DFT results

Compound & Symmetry & Case & Theory & Remark & Result & experiment \\
\hline
wolframite NiWO₄ & - & - & r2SCAN+U & - & largest atomic moment 1.70 μB; magnetisation 0.00 T; lead of parallel spins over the best other order -8 meV per magnetic atom & ordered moment 2.25 μB (single crystal, for Ni, single-crystal neutron diffraction) \\
sodium titanium oxide (Na₄Ti₃O₈) & F222, no. 22 & - & DFT-r2SCAN & - & density 3.66 g/cm³; energy above competing phases 92 meV/atom; cohesive energy 5.47 eV/atom & - \\
KBaNb2O6 & P4/mmm & - & DFT-r2SCAN & - & density 5.73 g/cm³; energy above competing phases -3 meV/atom; cohesive energy 6.26 eV/atom; states at Fermi level 0.19 per eV per atom & - \\
V₇B₆S₆ & P-31m, no. 162 & - & DFT-PBE & - & volume 12 Å³ per atom & - \\
chromium vanadium oxide (Cr₃V₂O₁₀) & P4₂/mnm, no. 136 & - & r2SCAN+U & - & density 4.77 g/cm³; states at Fermi level 0.038 per eV per atom & - \\
manganese molybdenum chloride (MnMoCl₆) & C2, no. 5 & - & DFT-r2SCAN & the magnetic order is undecided & net magnetic moment 0.9 μB per atom & - \\
lanthanum hafnium nitride (La₂Hf₂N₇) & C2/m, no. 12 & - & DFT-r2SCAN & - & formation energy -1.1 eV per atom & - \\
Cs2ZnSn & Cmcm & - & DFT-HSE06 & - & calculated band gap 1.1 eV & - \\
silver zirconium oxide (Ag₄Zr₃O₈) & R-3m, no. 166 & - & DFT-PBE & - & density 5.86 g/cm³; energy above competing phases 117 meV/atom; cohesive energy 5.55 eV/atom & - \\
manganese cobalt phosphide (MnCoP) & Pnma, no. 62 & - & PBE with spin-orbit coupling in second variation & - & anisotropy constant K in PBE 0.25 MJ/m³; anisotropy energy per magnetic atom in PBE 0.053 meV; orbital moment of the most magnetic atom in PBE 0.016 μB & - \\
Nb2Co3Ga2 & R3m & - & DFT-r2SCAN & - & volume 14 Å³ per atom & - \\
beta-Ga₂Se₃ & - & - & r2SCAN+rVV10 & - & bulk modulus 38 GPa & bulk modulus 51 GPa (powder, high-pressure X-ray diffraction) \\
potassium manganese chloride (K₃Mn₂Cl₇) & I4/mmm, no. 139 & - & r2SCAN+U+rVV10 & - & formation energy -2.0 eV per atom & - \\
potassium copper hafnium selenide (KCuHfSe₃) & Cmcm, no. 63 & - & r2SCAN+rVV10 & - & energy to give off solid Se 1.40 eV per Se atom; mass that the first step gives off as Se 5.1 % & - \\
Mn-Rh-Cu compound Mn₂RhCu & I4/mmm, no. 139 & - & DFT-r2SCAN & - & density 8.61 g/cm³; cohesive energy 4.28 eV/atom; states at Fermi level 0.12 per eV per atom & - \\
Mg₂PI & R-3m, no. 166 & - & a fit to the RPA's screening (on r2SCAN's bands) & - & inverse range of the screening 1.19 Å⁻¹ & - \\
tetragonal Mn2Sb & P4/nmm & - & DFT-r2SCAN & - & volume 19 Å³ per atom & volume 18.17 Å³/atom (diffraction) \\
copper manganese titanium oxide (CuMn₂TiO₆) & P-1, no. 2 & - & DFT-r2SCAN & the magnetic order is undecided & net magnetic moment 0.0 μB per atom & - \\
TlCoCl3 & Pnma & transition: Néel & r2SCAN+U+rVV10 fit to orders, mean field & - & mean-field Néel temperature by the fit to orders 300 K & - \\
lithium manganese rhodium oxide (LiMnRhO₄) & Imma, no. 74 & - & DFT-r2SCAN & - & formation energy -1.8 eV per atom & - \\
Cs₃NiO₂(O₂) & P-1, no. 2 & - & r2SCAN+U & - & volume 23 Å³ per atom & - \\
Bi₂TeSe₂ & R3m, no. 160 & - & r2SCAN+rVV10 & - & density 7.55 g/cm³; energy above competing phases 1 meV/atom; cohesive energy 2.99 eV/atom & Bi2TeSe2 (skippenite, R-3m): density 7.94 g/cm³ (calculated from X-ray cell) \\
CsHgSbSe₃ & P2₁/c, no. 14 & - & r2SCAN+rVV10 & - & density 5.87 g/cm³; energy above competing phases -9 meV/atom; cohesive energy 2.73 eV/atom & - \\
potassium indium chromium chloride (K₂InCrCl₆) & R-3m, no. 166 & - & r2SCAN+U & - & density 2.53 g/cm³; energy above competing phases 70 meV/atom & - \\